- ordered Zr0.5Ti0.5O2 (#65): optB88-vdW atomic volume 11.8 Å³ per atom
- MoSe2V (#164): PBE (remark: doubtful) atomic volume 16.3 Å³ per atom
- skutterudite IrP3 (#204): PBEsol atomic volume 16.1 Å³ per atom
- CeCo4Si4Y (#12), (001) biaxial strain, ε = +2%: PET-OMat-S (machine-learned potential) atomic volume 15.3 Å³ per atom
- Al3Ga3N5P (#156): r2SCAN atomic volume 12.2 Å³ per atom
- B20 CoGe (P213): PET-OMat-S+D3(BJ) (machine-learned potential) atomic volume 12.0 Å³ per atom
- C3Cr17Sm2 (#166): PBE atomic volume 12.7 Å³ per atom
- Mo2S3 (#11), (100) biaxial strain, ε = -2.4%: PBE atomic volume 16.2 Å³ per atom [lab value: unstrained Mo2S3 (P21/m): volume 16.48 Å³/atom (diffraction)]
- GeSiW (#107): SevenNet-l3i5 (machine-learned potential) atomic volume 14.5 Å³ per atom
- N2OTi2Zr (#107): MACE-MPA-0 (machine-learned potential) atomic volume 10.8 Å³ per atom
- cuprite (Cu2O), 6 GPa: SevenNet-l3i5 (machine-learned potential) atomic volume 12.4 Å³ per atom [lab value: Cu2O (Pn-3m) at ambient pressure: volume 12.96 Å³/atom (diffraction)]
- Tl2Ba2CuO6 (I4/mmm): PET-OMAD-S (machine-learned potential) atomic volume 15.6 Å³ per atom [lab value: Tl2Ba2CuO6 (Cmce): volume 15.87 Å³/atom (diffraction)]
- ordered Sn0.5Ge0.5O2 (#65): r2SCAN atomic volume 10.7 Å³ per atom
- fcc Pt: rev-vdW-DF2 atomic volume 15.5 Å³ per atom [lab value: volume 15.09 Å³/atom (diffraction)]
- Bi2BrClO4Sr2 (#38), (001) biaxial strain, ε = -0.75%: PBE atomic volume 21.4 Å³ per atom
- C3Nb2Ta (#71): MACE-MPA-0 (machine-learned potential) atomic volume 11.4 Å³ per atom
- CuAu-ordered GaP0.5As0.5, (100) biaxial strain, ε = -1%: GFN1-xTB (tight binding) atomic volume 22.9 Å³ per atom
- ordered Ge0.5Si2.5N4 (#6), (010) biaxial strain, ε = +0.8%: GFN1-xTB (tight binding) atomic volume 11.7 Å³ per atom
- N4Si2Zr (#160): GFN1-xTB (tight binding) (remark: doubtful: it relaxed to a cell whose proportions differ from the given one's by over 8%) atomic volume 10.2 Å³ per atom
- CaZnSSe (P3m1): rSCAN atomic volume 26.6 Å³ per atom
- Ca2IP (#166), +2.4% [11-20] uniaxial strain: PBE atomic volume 30.5 Å³ per atom [lab value: unstrained Ca2IP (R-3m): volume 29.75 Å³/atom (diffraction)]
- 1T-Se2Ta: r²SCAN+rVV10 atomic volume 22.3 Å³ per atom [lab value: Se2Ta (P63/mmc): volume 21.75 Å³/atom (diffraction)]
- Cl3CsSr (#8), +0.75% [100] uniaxial strain: PBEsol atomic volume 35.7 Å³ per atom
- IrSi8Ti4W3 (#6): PBEsol atomic volume 14.1 Å³ per atom